Computed values

## ScZn₂Al₃ [P6/mmm]
DFT (PBEsol) results
remark: without LO-TO splitting
highest optical phonon frequency at Γ: 451 1/cm

## hcp Fe [P63/mmc], -0.75% biaxial strain in the (11-20) plane
EAM (force field) results
remark: without LO-TO splitting
highest optical phonon frequency at Γ: 253 1/cm

## HfZr₂TiN₄ [Pmm2]
SevenNet-l3i5 (machine-learned potential) results
remark: without LO-TO splitting
highest optical phonon frequency at Γ: 752 1/cm

## MgSiPAs [I2₁2₁2₁]
AM05 results
remark: without LO-TO splitting
highest optical phonon frequency at Γ: 468 1/cm

## VAl2F4 [I4/mmm], on the lattice of VTl2F4
DFT (PBEsol) results
remark: without LO-TO splitting
highest optical phonon frequency at Γ: 702 1/cm

## Ga₃AlB₃N₇ [R3m]
PET-OMAD-S (machine-learned potential) results
remark: without LO-TO splitting
highest optical phonon frequency at Γ: 1167 1/cm

## HfTe [I4₁md], [110], [001] shear strain component = +2.25%
DFT (PBEsol) results
remark: without LO-TO splitting
highest optical phonon frequency at Γ: 190 1/cm

## 2H-tin disulfide [P3̄m1], [0001], [112̄0] shear strain component = +0.75%
PET-OMAD-S+D3(BJ) (machine-learned potential) results
remark: doubtful: it relaxed to a cell whose proportions differ from the given one's by over 8%; without LO-TO splitting
highest optical phonon frequency at Γ: 334 1/cm
experimental value: unstrained SnS2 (P-3m1): highest zone-centre phonon = 339 cm⁻¹ (single crystal, room-temperature far-infrared reflectivity)

## Ca3SiO [Imma]
DFT (r2SCAN) results
remark: without LO-TO splitting
highest optical phonon frequency at Γ: 394 1/cm

## Ca₃Cd₂Cu₂As₄ [P3̄m1]
GAM results
remark: without LO-TO splitting
highest optical phonon frequency at Γ: 202 1/cm

## Cd₂Zn₂STe₃ [Pmm2]
Stillinger-Weber (force field) results
remark: without LO-TO splitting
highest optical phonon frequency at Γ: 395 1/cm

## ZrPt₂S₂Se₄ [P3m1]
rVV10 results
remark: without LO-TO splitting
highest optical phonon frequency at Γ: 301 1/cm

## TaNiRhZn [I4̄m2]
DFT (PBEsol) results
remark: without LO-TO splitting
highest optical phonon frequency at Γ: 224 1/cm

## NiAu₃ [P4/mmm]
hybrid DFT (HSE06) results
remark: without LO-TO splitting
highest optical phonon frequency at Γ: 209 1/cm

## Nb₃Zn [Pm3̄m]
DFT (r2SCAN) results
remark: without LO-TO splitting
highest optical phonon frequency at Γ: 242 1/cm

## CoPt₃ [Pm3̄m]
MEAM (force field) results
remark: without LO-TO splitting
highest optical phonon frequency at Γ: 208 1/cm